DFT results

At the an index that was given by hand level, orthorhombic CdZn2WN4 (cadmium zinc tungsten nitride) (space group Pmn2_1) (gap: HSE06, wavelength: 193, period: 100, width: 30, height: 150) (remark: with an index that was given by hand) shows a wire-grid polarizer extinction ratio at 193 nm of 61.5 dB, a 193 nm transmittance as a wire-grid polarizer of 28 %, a real part of the film's complex refractive index at 193 nm of 2.21 and an extinction coefficient κ of the film at a wavelength of 193 nm of 1.18. According to r2SCANh, Be2GeS4 (space group I-42m) has a calculated direct band gap of 3.86 eV, a bandgap calculated with spin–orbit coupling (SOC) of 3.09 eV, a volumetric mass density of 2.96 g/cm^3 and a signed distance to the hull of all other phases (positive above) of 39 meV atom⁻¹. At the HSE06+D3 level, 3R-gallium selenide shows a volume per atom of 24 Å^3/atom. Experimentally, GaSe (P63/mmc) has a volume of 24.24 Å³/atom (diffraction). At the DFT-r2SCAN level, the (100) surface of rippite (KNbSi2O7) shows a γ_surf of 1.3 J/m^2.